{"formula": "rhombohedral K2BiCuCl6", "sg": "R3", "xc": "r2SCAN+rVV10", "average volume per atom [Å^3/atom]": 28.4}
{"formula": "Zn2Al3Sb3Se2", "sg": "Imm2", "xc": "r2SCAN+rVV10", "average volume per atom [Å^3/atom]": 26.4}
{"formula": "Li2ZrCl6", "sg": "P-31m", "xc": "r2SCAN+rVV10", "average volume per atom [Å^3/atom]": 21.3}
{"formula": "tetragonal Y2CH", "sg": "I41/amd", "xc": "r2SCAN", "average volume per atom [Å^3/atom]": 16.5}
{"formula": "cubic PtAsS", "sg": "P213", "xc": "r2SCAN", "average volume per atom [Å^3/atom]": 17.9}
{"formula": "rhombohedral RbAsTe2", "sg": "R-3m", "xc": "r2SCAN", "average volume per atom [Å^3/atom]": 34.0}
{"formula": "Cs2HBr3Cl2", "sg": "C2/m", "xc": "r2SCAN", "average volume per atom [Å^3/atom]": 35.3}
{"formula": "NaInS2", "sg": "R-3m", "xc": "r2SCAN", "average volume per atom [Å^3/atom]": 21.0, "observed": "volume 20.76 Å³/atom (diffraction)"}